First-principles data

Crystal & Space group & experiment & Functional & Calculated energy band gap [eV] \\
\hline
nordenskiöldine (CaSn(BO$_{3}$)$_{2}$) & - & - & DD-r2SCANH with spin-orbit coupling & 7.78 \\
thallium(I) selenide & P$\bar{3}$m1, #164 & - & HSE06+D3 & 0.00 \\
Ag$_{2}$InGaTe$_{4}$ & I$\bar{4}$, #82 & AgGa0.5In0.5Te2 (alloy, I-42d): band gap = 1.16 eV (film, 295 K, optical absorption edge) & HSEsol & 1.10 \\
GaS$_{2}$ & P$\bar{1}$, #2 & - & HSE & 2.17 \\
LaGeH & Cmcm, #63 & - & HSE & 0.00 \\
HfTi5C5 & C2/m & - & r²SCAN & 0.00 \\
ordered Sc$_{0.25}$Al$_{0.75}$N & Pmn2$_{1}$, #31 & - & HSE & 5.05 \\
wurtzite-stannite copper zinc germanium sulfide & - & band gap = 2.04 eV (orthorhombic) & HSE & 1.78 \\
BaHgO2 & R-3m & - & HSE & 4.03 \\
monazite-type bismuth phosphate & - & band gap = 4.49 eV (powder, diffuse reflectance) & HSE & 5.33 \\
Rb$_{2}$Te$_{2}$ & Pbam, #55 & - & HSEsol & 1.60 \\
CuPt-ordered In$_{0.5}$Ga$_{0.5}$Sb & - & In0.5Ga0.5Sb (alloy, F-43m): band gap = 0.43 eV & HSEsol & 0.19 \\
Ra$_{2}$Ge & Pnma, #62 & - & HSE & 0.00 \\
LuMoO$_{4}$ & C2/c, #15 & - & HSE & 1.45 \\
AGGS & P1, #1 & AgGaGeS4 (Fdd2): band gap = 2.8 eV & HSE & 2.65 \\
Li$_{2}$TiTeO$_{6}$ & Pnn2, #34 & band gap = 3.67 eV & HSE & 4.33 \\
ZnAlON & Pca2$_{1}$, #29 & - & r2SCAN+rVV10 & 2.73 \\
Ge$_{3}$TeSe$_{2}$ & P3m1, #156 & - & r2SCAN+rVV10 & 0.53 \\
Bi$_{2}$Al$_{4}$O$_{9}$ & Pbam, #55 & - & DD-r2SCANH with spin-orbit coupling & 4.95 \\
Ag$_{2}$SnSeS$_{2}$ & Cc, #9 & - & HSE & 0.99 \\
MgV$_{2}$O$_{5}$ & Cmcm, #63 & - & HSE & 3.82 \\
Cu$_{2}$BeGeTe$_{4}$ & I$\bar{4}$, #82 & - & HSE & 0.68 \\
dithallium tritelluride & C2/c, #15 & band gap = 0.68 eV & an optimally tuned hybrid with spin-orbit coupling & 0.80 \\
HfSnO$_{4}$ & P2/c, #13 & - & HSE06 with spin-orbit coupling & 5.21 \\